Calculated properties

| compound | symmetry | system | experiment | theory | remark | result |
|---|---|---|---|---|---|---|
| α-NaH2N | Fddd | +4.5% uniaxial strain along [001], other dimensions held | - | mBJ | - | mean electron effective mass 0.63 electron masses |
| VAsCl | - | nanosheet, lattice fixed to that of VAsBr | - | GGA-PBE | - | density of states within about 0.2 eV of the Fermi level 1.059 states/eV per atom; spin polarisation near the Fermi level 99.43 %; largest spin moment on one atom 1.002 μB |
| tetragonal RuNiCu2 | P4/mmm, no. 123 | - | - | PET-OMat-S (machine-learned potential) | - | volume 12.2 Å³ per atom |
| hexagonal Mg2Ni | - | under biaxial strain of -1.2% in the (10-10) plane | unstrained Mg2Ni (P6222): volume 17.25 Å³/atom (diffraction) | EAM (force field) | - | volume 19.0 Å³ per atom |
| cubic RbSe4I | F-43m, no. 216 | - | - | MACE-MPA-0 (machine-learned potential) | - | formation energy 0.00 eV per atom |
| rhombohedral La2FeBiO6 | R-3, no. 148 | - | - | r2SCANh | not the ground state | calculated band gap 2.00 eV |
| Fe2ZnB2 | Cmmm | - | - | r²SCAN | - | calculated band gap 0.00 eV |
| pilsenite (Bi4Te3) | - | under biaxial strain of -3% in the (0001) plane | unstrained Bi4Te3 (R-3m): volume 34.22 Å³/atom (diffraction) | SevenNet-0+D3(BJ) (machine-learned potential) | - | volume 33.1 Å³ per atom |
| hexagonal BiVSe4 | P-6m2, no. 187 | - | - | r2SCAN+rVV10 | - | volume 24.2 Å³ per atom |
| Sb3Ga3N4As2 | P3m1 | - | - | GGA-PBEsol | - | density of states within about 0.4 eV of the Fermi level 0.297 states/eV per atom |
| trigonal LaYSc2O6 | P-3m1, no. 164 | - | - | r2SCAN+rVV10 | - | hole mass (harmonic mean over directions) 1.636 m_e |
| RbSrFe4As4 | C2/m | - | - | rSCAN | doubtful: it includes the strain energy of another functional's geometry | formation energy -0.31 eV per atom |